Computed values

Crystal & Symmetry & Functional & Cell volume per atom [Å^3/atom] & experiment \\
\hline
ferroelectric LN & R3c, #161 & PET-OMat-S (machine-learned potential) & 11.1 & volume = 10.62 Å³/atom (293 K, diffraction) \\